The (001) face of Co1 In1 Ni1 Sb1 [P2_1] (15.3 Å slab) was studied in DFT-HSE06 (remark: doubtful: it includes the strain energy of another functional's geometry), where its specific surface energy equals 0.65 J/m². Within GW (G0W0@PBEsol), a substitutional selenium impurity at the tin site in rutile SnO2 (substitution level 1/8) is found to have a calculated widest gap in the density of states around EF of 2.749 eV and a calculated occupied-unoccupied gap of 2.749 eV. In the lab, undoped SnO2 (rutile, P42/mnm) shows a band gap of 3.8 eV (powder, UV-vis-NIR diffuse reflectance). Within DFT-HSE06, the (101) surface of Ba9In4 [I4/m] (16.2 Å film) is found to have a density of states within about 0.2 eV of the Fermi energy of 0.885 states/eV per atom. Within vdW-DF2, the (100) face of As2 Cr1 [C2/m] (15.3 Å slab) is found to have a density of states within about 0.2 eV of the Fermi energy of 0.539 states/eV per atom, an electron spin polarization in an energy window around EF of -13.62 % and a largest on-site spin moment of 1.254 μB. Within DFT-PBEsol, KRuTeO6 [P312] (remark: not the ground state; without LO-TO splitting) is found to have a highest-frequency Γ mode without LO–TO splitting of 647 cm-1. Within DFT-PBEsol, Hf1 N1 Zr2 [R-3m] is found to have a density of states within about 0.4 eV of the Fermi energy of 0.966 states/eV per atom. Within DFT-HSE06, the (111) face of CmPd3 [Pm-3m] (7.1 Å slab) (remark: not the ground state) is found to have a density of states within about 0.2 eV of the Fermi energy of 0.223 states/eV per atom, an electron spin polarization in an energy window around EF of 16.09 % and a largest on-site spin moment of 6.835 μB. Within DFT-PBEsol, Lu1 Pd2 Sc1 [Immm] is found to have a volume per atom of 18.5 Å³ per atom. Cu1 Sb1 Ti1 [I4/mmm] was studied in DFT-PBEsol, where its lowest zone-centre optic mode frequency (negative when imaginary) equals 79.95 cm-1. RuCoNi [C2/m] was studied in DFT-PBEsol, where its lowest zone-centre optic mode frequency (negative when imaginary) equals 122.8 cm-1. Within PET-OMat-S (machine-learned potential), a neutral nickel vacancy (6-fold site) in Co3 Cu1 Ni2 S8 [R3m] (relative to the pure elements, supercell of 28 atoms) is found to have a ΔEf of 2.66 eV. The neutral selenium self-interstitial in Na1 Rb1 Se1 [P4/nmm] (24 atoms per supercell) was studied in DFT-PBEsol, where its calculated widest gap in the density of states around EF equals 1.841 eV and its calculated occupied-unoccupied gap equals 1.841 eV. A substitutional arsenic impurity at the antimony site (site 3 of 3) in Ag1 Ir3 La2 Sb4 [C222] (substitution level 1/12) was studied in DFT-HSE06, where its density of states within about 0.4 eV of the Fermi energy equals 0.350 states/eV per atom. Within DFT-HSE06, the (11-20) face of Ag1 C2 Li1 [P-6m2] (5.6 Å slab) is found to have a specific surface energy of 0.25 J/m². Within DFT-HSE06, Ca1 F6 Pb1 [Fm-3m] is found to have a calculated widest gap in the density of states around EF of 5.986 eV and a calculated occupied-unoccupied gap of 5.986 eV. The (10-11) face of Al2 Mn2 V3 [R-3m] (7.0 Å slab) was studied in DFT-r2SCAN (remark: doubtful), where its electron work function equals 4.25 eV. C6 Hf6 Mo1 N2 Ti1 [Imm2] was studied in TPSS (remark: doubtful: it includes the strain energy of another functional's geometry), where its ΔH_mix relative to Hf3MoC3N (Amm2) and Hf3TiC3N (Amm2) equals 0.494 meV atom⁻¹. A neutral tin antisite on the germanium site (4-fold site) in Ge3 La2 Sn1 Zn4 [P-4m2] (30 atoms per supercell) was studied in DFT-PBEsol, where its density of states within about 0.4 eV of the Fermi energy equals 0.430 states/eV per atom. The (100) face of tetragonal MoB (7.8 Å slab) was studied in SevenNet-l3i5 (machine-learned potential), where its specific surface energy equals 3.21 J/m². The (110) surface of PuRu [Pm-3m] (11.7 Å film) was studied in DFT-PBEsol (remark: doubtful), where its net magnetic moment μ equals 2.19 μB per atom. The (11-20) surface of SrIr2CuGa4 [R-3m] (6.3 Å film) was studied in vdW-DF-cx, where its electron work function equals 3.87 eV. Within r2SCAN+rVV10+SOC, the neutral tungsten self-interstitial in S1 Te7 W4 [Pm] (relative to the pure elements, supercell of 24 atoms) (remark: doubtful: it includes the strain energy of another functional's geometry) is found to have a ΔEf of 3.79 eV. Within r2SCAN-L, a substitutional hafnium impurity at the titanium site in Ge1 Ti1 Zr1 [I4/mmm] (substitution level 1/10) (remark: doubtful: it includes the strain energy of another functional's geometry) is found to have a substitution energy of 0.34 eV. Within vdW-DF2, the (010) face of Cd1 F4 Ni1 [Cmmm] (10.4 Å slab) is found to have an ionisation energy of 7.12 eV. Within BEEF-vdW, Al1 As2 B4 P2 Sb1 [Imm2] is found to have a density of states within about 0.4 eV of the Fermi energy of 0.124 states/eV per atom. The (100) face of F3 In1 Mn1 [Ama2] (8.1 Å slab) was studied in PET-OMat-S (machine-learned potential) (remark: not the ground state), where its specific surface energy equals 0.19 J/m². A substitutional bismuth impurity at the antimony site in Cd2 Cs1 Rb1 Sb2 [P-3m1] (substitution level 1/8) was studied in DD-r2SCANH, where its calculated widest gap in the density of states around EF equals 0.574 eV and its calculated occupied-unoccupied gap equals 0.574 eV. Al1 Ga1 O16 P4 Sr2 [C2/m] was studied in DFT-r2SCAN, where its mass per unit volume equals 3.606 g/cm³, its average nearest-neighbor distance ⟨dNN⟩ equals 1.644 Å, its cell length a equals 16.31 Å, its b equals 5.132 Å, its lattice parameter c equals 7.993 Å and its β (conventional cell) equals 116.2 °. A substitutional scandium impurity at the yttrium site in Co3 Ge1 Y2 [R-3m] (substitution level 1/8) was studied in DFT-r2SCAN, where its density of states within about 0.4 eV of the Fermi energy equals 1.030 states/eV per atom. The (010) face of Hg1 Mg1 Se2 [Cm] (10.7 Å slab) was studied in DFT-r2SCAN, where its EA equals 4.33 eV. Al1 C1 Cr2 [R-3m] was studied in DFT-r2SCAN, where its volume per atom equals 11.2 Å³ per atom. Within DFT-PBEsol, the (110) face of Ge4 Hf4 Ni1 [C2/m] (6.9 Å slab) is found to have an electron work function of 4.50 eV.